Simulation summary

We ran LDA on ordered CaAuAs0.5Sb0.5 (space group P3m1) (+3% biaxial strain in the (0001) plane, other dimensions held) and found that its density of states N(E) averaged over approximately E_F ± 0.2 eV is 0.103 states/eV per atom.

When AlB2-type CrB2 is calculated with WC, the total magnetic moment per atom is 0.33 μB per atom.

When Cd3S2Te (space group Cm) (+1.5% biaxial strain in the (001) plane) is calculated with HSE, the distance from S to its farthest first-shell neighbor is 2.653 Å and the (001) out-of-plane strain is -1.212 %.

We ran PET-OMat-S (machine-learned potential) on Co3Ni3Ge2Si2 (space group Cm) and found that its modulus of rigidity (Hill average) is 65.62 GPa, its Hill Young's modulus E_H is 175.8 GPa, its ν_VRH is 0.339, its polycrystalline longitudinal sound velocity is 6.043 km/s, its polycrystalline transverse sound velocity is 2.983 km/s and its elastic-constant Debye temperature T_D is 429.8 K.

When t-LaVO4 (-2% uniaxial strain along [100]) is calculated with SOGGA, the cell volume per atom is 14.7 Å3/atom. In experiments on unstrained LaVO4 (P21/c), the volume is 13.91 Å³/atom (diffraction).

We ran PET-MAD-S 1.6+D3(BJ) (machine-learned potential) on Sr2MgH6 (space group P-3m1) (-1% uniaxial strain along [11-20]) and found that its cell volume per atom is 11.8 Å3/atom.

When SrTaF7 (space group P21/m) is calculated with HSE, the cell volume per atom is 13.4 Å3/atom.

When FeCo2B (space group Pnma) is calculated with GGA-PBEsol, the ΔE_f is -0.25 eV/atom.

We ran SOGGA on BiTl2FeO6 (space group P1) (spins up-up-down) and found that its total magnetic moment per atom is 0.17 μB per atom.

When ordered SrTa0.5Nb0.5NO2 (space group P4cc) is calculated with r²SCAN, the electron effective mass is 0.58 mₑ.

We ran GGA-PBEsol on Re3Ge (space group Pm-3n) and found that its ΔE_f is 0.48 eV/atom.

When Pb2CdBi2 (space group I4/mmm) is calculated with GGA-PBEsol (remark: doubtful: the cell is unstable against strain in DFT), the C11 is 20.02 GPa, the C12 is 31.04 GPa, the C13 is 33.44 GPa, the C33 is 63.22 GPa and the C44 is -21.80 GPa.

We ran GGA-PBEsol on L12 ScIr3 (space group Pm-3m) and found that its cell volume per atom is 14.8 Å3/atom.

We ran HSE06+D3 on C2H4N2Se2 (space group P21/c) (at 2 GPa) (remark: doubtful) and found that its electron effective mass is 1.42 mₑ.

When C6H8P2O4S (space group P21/m) is calculated with r2SCAN+D3(BJ), the computed lowest direct band-gap energy E_dir is 1.624 eV.

When FeRh2Ge (space group I4/mmm) (spins parallel) is calculated with GGA-PBEsol, the lattice parameter a is 3.953 Å, the cell length c is 6.745 Å, the density is 10.53 g/cm³ and the average nearest-neighbor distance is 2.598 Å.

We ran r²SCAN on ZnPo (space group P63mc) (+2% biaxial strain in the (0001) plane) and found that its energy relative to the unstrained structure is 6.744 meV atom⁻¹ and its mean in-plane normal stress in the tension-positive convention is 1.633 GPa.

We ran GGA-PBEsol on ZrNbSi2P2 (space group P4mm) and found that its density is 5.324 g/cm³, its average nearest-neighbor distance is 2.567 Å, its lattice parameter a is 3.443 Å, its cell length c is 7.952 Å and its ⟨d_NN⟩ (P site, 9-fold coordination) is 2.777 Å.

When Sr2LiAl7 (space group P-4m2) is calculated with OFR2 (remark: doubtful), the density of states N(E) averaged over approximately E_F ± 0.2 eV is 0.327 states/eV per atom.

We ran GGA-PBEsol on ScHf5N6 (space group C2/m) (at 4 GPa) and found that its density of states N(E) averaged over approximately E_F ± 0.4 eV is 0.261 states/eV per atom.

When Ta2Mn (space group I4/mmm) is calculated with GGA-PBEsol, the computed band gap E_g is 0.00 eV.

We ran Hartree-Fock on C16H28CuN2O2 (space group C2/c) (-2.25% biaxial strain in the (100) plane, other dimensions held) and found that its max. atomic spin moment m_s is 0.930 μB.

When ordered Rb0.5K0.5CuC2 (space group P-4m2) is calculated with r²SCAN, the cell volume per atom is 23.6 Å3/atom.

We ran GGA-PBEsol on NpSi2 (space group C2/c) (+1% biaxial strain in the (010) plane) and found that its distance from Np to its farthest first-shell neighbor is 3.079 Å and its (010) out-of-plane strain is -0.354 %.

We ran rev-vdW-DF2 on TaPbC2 (space group P3m1) and found that its density of states N(E) averaged over approximately E_F ± 0.4 eV is 0.353 states/eV per atom.

We ran r²SCAN on Cu3VSe4 (space group P-43m) (started as Cmm2) and found that its energy relative to the Imm2 phase is -147.4 meV atom⁻¹.

We ran HSE on TlPbGeO3F (space group P-6m2) (at 5 GPa) and found that its computed band gap E_g is 3.00 eV.

We ran SevenNet-0 (machine-learned potential) on Mg2ZnSe2Te (space group I-4m2) and found that its wavenumber of the lowest-lying optical phonon at the Brillouin zone centre (negative if imaginary) is 58.63 cm⁻¹.

When 3R-Nb2CS2 is calculated with rev-vdW-DF2, the cell volume per atom is 15.8 Å3/atom. In experiments on Nb2CS2 (R-3m), the volume is 15.76 Å³/atom (diffraction).

When Au2AsPO8 (space group P-4) is calculated with MACE-MPA-0 (machine-learned potential), the ΔE_f is -1.09 eV/atom.

When SnPb5O8 (space group P-1) is calculated with MVS, the threshold energy for strong absorption (10 per micrometer) is 3.314 eV, the reflectance R at λ = 589 nm is 17.00 %, the real refractive index (589 nm) is 2.403, the extinction coefficient k at 589 nm is 0.000, the real refractive index (193 nm) is 1.702 and the extinction coefficient k at 193 nm is 1.308.

When H8NC3Cl (space group P21/c) (+2.4% uniaxial strain along [010]) is calculated with vdW-DF3-opt2, the hole eff. mass (directional harmonic avg.) is 3.253 mₑ.